First-principles data

PET-OMAD-S (machine-learned potential) gives Pd<sub>3</sub>Se [I-4] a heat of formation of -0.18 eV per atom.
PBEsol gives LuZrCoNiAl [Pmm2] a heat of formation of -0.49 eV per atom.
r2SCAN predicts that TaSn<sub>2</sub>Se<sub>6</sub> [C2/m] (remark: doubtful: it includes the strain energy of another functional's geometry) has a heat of formation of -0.56 eV per atom.
SOGGA gives VRu<sub>2</sub>Zn [Fm-3m] (remark: doubtful: it includes the strain energy of another functional's geometry) a heat of formation of -0.18 eV per atom.
PET-OMAD-S (machine-learned potential) gives Ge9C [Cm] a heat of formation of 0.20 eV per atom.
PBEsol predicts that NaNpCO<sub>5</sub> [Pmn2<sub>1</sub>] has a heat of formation of -2.20 eV per atom. As measured, it has a formation enthalpy of -1886 kJ/mol (298.15 K, solution calorimetry in 1.00 M HCl).
rMS-RPBEl gives BaInP [Pnma] (remark: doubtful: it includes the strain energy of another functional's geometry) a heat of formation of -0.80 eV per atom.
MACE-MPA-0 (machine-learned potential) gives TiSiC<sub>2</sub> [P-4m2] a heat of formation of -0.12 eV per atom.